Calculated properties

NaAgHg2F6 [R3]
functional: r2SCAN
enthalpy of formation: -1.8 eV per atom

1T-SiTe2 [P-3m1]
functional: r2SCAN+D4
enthalpy of formation: 0.0 eV per atom

Rh2CdSe4 [Fd-3m]
functional: r2SCAN+rVV10
enthalpy of formation: -0.6 eV per atom

Tl2Au3CsAs2 [R-3m]
functional: r2SCAN+rVV10
enthalpy of formation: -0.2 eV per atom

TaBaLiO4 [I-4]
functional: r2SCAN
enthalpy of formation: -3.0 eV per atom

CaNiSi2 [Cmcm]
functional: PBE
mass density: 3.79 g cm⁻³
energy above the convex hull of competing phases: -28 meV/atom
cohesive energy per atom: 4.54 eV per atom
density of states at the Fermi energy: 0.41 per eV per atom

YLi2RbF6 [P2/c]
functional: r2SCAN
mass density: 4.19 g cm⁻³
energy above the convex hull of competing phases: 79 meV/atom
cohesive energy per atom: 4.92 eV per atom

SnCN2 [R-3m]
functional: r2SCAN
volume: 16 Å³/atom

ZnK2S2 [Ibam]
functional: derived from G0W0 with the Bethe-Salpeter equation (from r2SCAN)
calculated distance of the optical gap E_opt from 3.9 eV: 0.42 eV

Li2MnS3 [C2/m]
functional: r2SCAN+rVV10
magnetization M: 0.0 Bohr magnetons per atom

AlScCoO4 [Imma]
functional: r2SCAN+U
enthalpy of formation: -2.9 eV per atom

BiAgF5 [C2/c]
functional: r2SCAN+D4
largest atomic magnetic moment: 0.49 Bohr magnetons
magnetization: 0.00 T
FM stabilisation energy against the most favourable competing order: -68 meV per magnetic atom

AlO2H [Cm]
functional: PBE0
volume: 7 Å³/atom
lab value: AlO2H (Pnma): volume = 7.38 Å³/atom (diffraction)

CrNaTe2 [P-3m1]
functional: r2SCAN+rVV10
remark: the magnetic order is undecided
largest atomic magnetic moment: 3.19 Bohr magnetons
magnetization: 0.00 T
FM stabilisation energy against the most favourable competing order: -1 meV per magnetic atom
lab value: saturation moment per atom = 0.65 μB (single crystal, in a saturating field, 2 K, SQUID magnetometry)

FeCoSi [P63/mmc]
functional: r2SCAN
largest atomic magnetic moment: 2.69 Bohr magnetons
magnetization: 1.14 T
abs((N_↑ − N_↓)/(N_↑ + N_↓)) at EF: 45 %
FM stabilisation energy against the most favourable competing order: 17 meV per magnetic atom

Ni2VO4F [I41/amd]
functional: r2SCAN+U
volume: 12 Å³/atom

CsBF4 [P4/nbm]
functional: r2SCAN0
magnetization M: 0.0 Bohr magnetons per atom

Al2Si3O8F2 [P1]
functional: r2SCAN
frequency of the most intense infrared-active mode: 1101 cm⁻¹
IIR of the most intense line: 1092 km/mol per formula unit
ΣI_IR/V (all modes): 61.55 km/mol per Å³
IR intensity ratio I_max/ΣI: 10 %
highest Γ-point phonon frequency without LO–TO splitting: 1224 cm⁻¹

CoNa4O4 [P-42_1c]
functional: PBE
mass density: 2.89 g cm⁻³
energy above the convex hull of competing phases: 47 meV/atom
cohesive energy per atom: 3.69 eV per atom
lab value: CoNa4O4 (triclinic, P-1): density = 2.87 g/cm³ (directly measured, not X-ray density)

double perovskite TaLuCa2O6
functional: HSE06
calculated minimum direct band gap: 5.68 eV

Ir3FeSc2 [P-3m1]
functional: PBE
magnetization M: 0.7 Bohr magnetons per atom

AlTl3F6 [P-3m1]
functional: PBE
magnetization M: 0.0 Bohr magnetons per atom

NaCoF4 [P1]
functional: r2SCAN+U
magnetization M: 0.2 Bohr magnetons per atom

Ti2O3F [Amm2]
functional: r2SCANh
largest atomic magnetic moment: 0.65 Bohr magnetons
magnetization: 0.00 T
FM stabilisation energy against the most favourable competing order: -88 meV per magnetic atom